La₄AlCl₃ (Pm3̄m, cubic) | r2SCAN+rVV10 | atomic volume 26.7 Å3/atom
Cu₃AuB₄Se₈ (P4̄, tetragonal) | r2SCAN+rVV10 | atomic volume 17.2 Å3/atom
Ca₂RhPdH₆ (Fm3̄m, cubic) | DFT (r2SCAN) | atomic volume 9.9 Å3/atom
SiOF₂ (P2₁2₁2₁, orthorhombic) | r2SCAN+rVV10 | atomic volume 12.6 Å3/atom
Mg₃Ag₁₂Cd₃Al₂ (R3, rhombohedral) | DFT (r2SCAN) | atomic volume 18.0 Å3/atom
LiLaBi2 (P4/nmm) | r2SCAN+rVV10 | atomic volume 28.2 Å3/atom
Ca₆GeN₂Se (Cmmm, orthorhombic) | DFT (r2SCAN) | atomic volume 21.7 Å3/atom
Sm2ONCl (P3m1) | DFT (r2SCAN) | atomic volume 19.0 Å3/atom
SrMg₂Ga₂ (I4/mmm, tetragonal) | DFT-PBEsol | atomic volume 23.6 Å3/atom
LiNdTi₂O₆ (R3, rhombohedral) | DFT (r2SCAN) | atomic volume 11.2 Å3/atom
Fe₃Si (Pm3̄m, cubic) | DFT (r2SCAN) | atomic volume 11.6 Å3/atom; vs lab value: Fe3Si (Fm-3m): volume 11.24 Å³/atom (diffraction)
Li2GeWO6 (C2) | DFT (r2SCAN) | atomic volume 10.6 Å3/atom
Cu2WSe4 (I-42m) | r2SCAN+rVV10 | atomic volume 23.5 Å3/atom
LaScSe₃ (Pnma, orthorhombic) | DFT (r2SCAN) | atomic volume 25.9 Å3/atom
AuCu3-type YIn3 (Pm-3m) | DFT (r2SCAN) | atomic volume 24.6 Å3/atom; vs lab value: volume 24.33 Å³/atom (diffraction)
LiBF₄ (I4₁/a, tetragonal) | r2SCAN+rVV10 | atomic volume 10.1 Å3/atom; vs lab value: LiBF4 (P3121): volume 12.67 Å³/atom (200 K, diffraction)
Sr₂(BN₂)(N₃) (R3̄m, rhombohedral) | DFT (r2SCAN) | atomic volume 18.2 Å3/atom
BaSrBe₂Si₂ (P3̄m1, trigonal) | DFT (r2SCAN) | atomic volume 23.0 Å3/atom
NaAgSnO3 (C2/m) | DFT (r2SCAN) | atomic volume 12.9 Å3/atom
Ba₄Pt₃Si (P6̄m2, hexagonal) | DFT (r2SCAN) | atomic volume 36.3 Å3/atom
NaCd₄P₃ (R3̄m, rhombohedral) | rev-vdW-DF2 | atomic volume 22.7 Å3/atom
ZnSeO₃ (R3̄, rhombohedral) | r2SCAN+rVV10 | atomic volume 13.0 Å3/atom; vs lab value: ZnSeO3 (Pbca): volume 13.40 Å³/atom (diffraction)
ordered Ge₀.₂₅Si₀.₇₅ (I4̄2d, tetragonal) | DFT (r2SCAN) | atomic volume 20.7 Å3/atom
LuCo₄B₄ (P4₂/n, tetragonal) | DFT (r2SCAN) | atomic volume 9.8 Å3/atom
ordered SbI₁.₅Cl₁.₅ (R3, rhombohedral) | r2SCAN+D4 | atomic volume 40.1 Å3/atom
PbPdF6 (R-3) | r2SCAN+rVV10 | atomic volume 14.7 Å3/atom
Mn₃SnH (Pm3̄m, cubic) | DFT (r2SCAN) | atomic volume 13.0 Å3/atom
LiSr₂Sn₃ (Pmmn, orthorhombic) | r2SCAN+rVV10 | atomic volume 29.5 Å3/atom
K₂Ge₂O₅ (Cc, monoclinic) | r2SCAN+rVV10 | atomic volume 17.2 Å3/atom
RbPtSb (P2₁/c, monoclinic) | r2SCAN+rVV10 | atomic volume 30.6 Å3/atom
Ca4Sb3 (I-43d) | DFT (r2SCAN) | atomic volume 30.3 Å3/atom
Zn2(TeO3)Cl2 (Pccn) | r2SCAN+rVV10 | atomic volume 18.9 Å3/atom; vs lab value: volume 19.34 Å³/atom (123 K, diffraction)